Simulation summary

compound	space group	case	theory	remark	result	expt.
Ni3Sb	P63/mmc	-	MS1	-	near-Fermi-level density of states (DOS, window half-width ≈ 0.2 eV) 0.723 states/eV per atom	-
Al4 Co2 Ni1 Ru1	#123	under biaxial strain of +2.4% in the (100) plane	GGA-PBEsol	-	near-Fermi-level density of states (DOS, window half-width ≈ 0.2 eV) 0.483 states/eV per atom; largest local magnetic moment (spin contribution) 0.169 μ_B; E(ε) − E(0) 13.09 meV per atom; mean biaxial stress (tension positive) 7.259 GPa	-
HfIrPd	Cmcm	-	HSE06	-	near-Fermi-level density of states (DOS, window half-width ≈ 0.2 eV) 0.406 states/eV per atom	-
Ag3 Gd3 Ge1 Si2	#189	-	r²SCAN	-	near-Fermi-level density of states (DOS, window half-width ≈ 0.2 eV) 0.143 states/eV per atom; spin polarization near E_F 1.01 %; G_H 53.18 GPa; isotropic Young's modulus in the Voigt–Reuss–Hill (VRH) scheme 133.0 GPa; elastic tensor component C11 145.6 GPa; elastic tensor component C12 47.22 GPa	-
P4 S1 Sc5	#139	under an applied pressure of 9 GPa	LDA	-	near-Fermi-level density of states (DOS, window half-width ≈ 0.2 eV) 0.199 states/eV per atom	-
Nb5 Pb1	#65	[001], [100] shear strain component = +1.2%	WC	-	near-Fermi-level density of states (DOS, window half-width ≈ 0.2 eV) 0.873 states/eV per atom	-
Ag1 Co4 Nb2 W1	#47	+1.5% uniaxial strain parallel to [100]	OFR2	-	near-Fermi-level density of states (DOS, window half-width ≈ 0.2 eV) 0.894 states/eV per atom	-
Co1 Fe2 Sn1	#216	-	WC	-	near-Fermi-level density of states (DOS, window half-width ≈ 0.2 eV) 0.631 states/eV per atom; mean Fermi velocity ⟨v_F⟩ 3.430 10⁵ m/s; spin polarization near E_F -12.42 %; largest local magnetic moment (spin contribution) 2.655 μ_B	-
Te1 Zr1	#187	+3% axial strain along [1-100] at fixed cross-section	GGA-PBEsol	doubtful: the average over energy may be far from the value at the Fermi level itself, and can even change the other way	near-Fermi-level density of states (DOS, window half-width ≈ 0.2 eV) 0.170 states/eV per atom	-
AuSi2	I4/mmm	-	optB88-vdW	-	near-Fermi-level density of states (DOS, window half-width ≈ 0.2 eV) 0.459 states/eV per atom; mean Fermi velocity ⟨v_F⟩ 9.826 10⁵ m/s	-
WIrO4	Cmmm	-0.5% biaxial strain in the (100) plane	LAK	-	near-Fermi-level density of states (DOS, window half-width ≈ 0.2 eV) 0.223 states/eV per atom	-
TiCo2Sn	P4/mmm	+1% biaxial strain in the (001) plane	HSE06	doubtful	near-Fermi-level density of states (DOS, window half-width ≈ 0.2 eV) 0.145 states/eV per atom; spin polarization near E_F 56.87 %; largest local magnetic moment (spin contribution) 1.552 μ_B	unstrained TiCo2Sn (Fm-3m): ordered moment = 1.03 μB (for Co, Moment per Co)
Ca3 Cd2 Ge4	#12	-	MS-B86bl	-	near-Fermi-level density of states (DOS, window half-width ≈ 0.2 eV) 0.198 states/eV per atom	-
Nb3 O6 W1	#146	-	GGA-PBEsol	-	near-Fermi-level density of states (DOS, window half-width ≈ 0.2 eV) 0.649 states/eV per atom	-
Al	#229	-	SCAN	-	near-Fermi-level density of states (DOS, window half-width ≈ 0.2 eV) 0.417 states/eV per atom; mean Fermi velocity ⟨v_F⟩ 16.50 10⁵ m/s	-
PrRhSi	P4/nmm	on the lattice of PrCoSi	HSE06	-	near-Fermi-level density of states (DOS, window half-width ≈ 0.2 eV) 0.560 states/eV per atom; spin polarization near E_F 67.59 %; largest local magnetic moment (spin contribution) 2.063 μ_B	-
Pu2Rh2In	P4/mbm	+2.4% uniaxial strain along [100], other dimensions held	r²SCAN	-	near-Fermi-level density of states (DOS, window half-width ≈ 0.2 eV) 1.341 states/eV per atom; spin polarization near E_F 70.37 %; largest local magnetic moment (spin contribution) 4.968 μ_B	-
Rh5 Ta1	#65	under biaxial strain of +0.5% in the (010) plane	r2SCAN+SOC	-	near-Fermi-level density of states (DOS, window half-width ≈ 0.2 eV) 0.749 states/eV per atom	-
PbZn4Te5	R-3m	-	r²SCAN	doubtful	near-Fermi-level density of states (DOS, window half-width ≈ 0.2 eV) 0.242 states/eV per atom	-
Sr5Ag	P4/mmm	-	TM	-	near-Fermi-level density of states (DOS, window half-width ≈ 0.2 eV) 1.180 states/eV per atom	-
Se1 V2	#129	-	HSE06+D3(BJ)	-	near-Fermi-level density of states (DOS, window half-width ≈ 0.2 eV) 0.455 states/eV per atom	-
Cu3AsS4	P-43m	+3% uniaxial strain along [001], other dimensions held	MS-B86bl	-	near-Fermi-level density of states (DOS, window half-width ≈ 0.2 eV) 0.353 states/eV per atom; E(ε) − E(0) 4.278 meV per atom; uniaxial stress (+ tensile, − compressive) 3.168 GPa	-
Co4 Cu1 W1	#216	-	GGA-PBEsol	-	near-Fermi-level density of states (DOS, window half-width ≈ 0.2 eV) 1.021 states/eV per atom	-
Co1 In1 Ni2 Sb1	#187	+1.5% uniaxial strain parallel to [1-100]	r²SCAN	-	near-Fermi-level density of states (DOS, window half-width ≈ 0.2 eV) 0.855 states/eV per atom; E(ε) − E(0) 1.272 meV per atom; uniaxial stress (+ tensile, − compressive) 1.888 GPa	-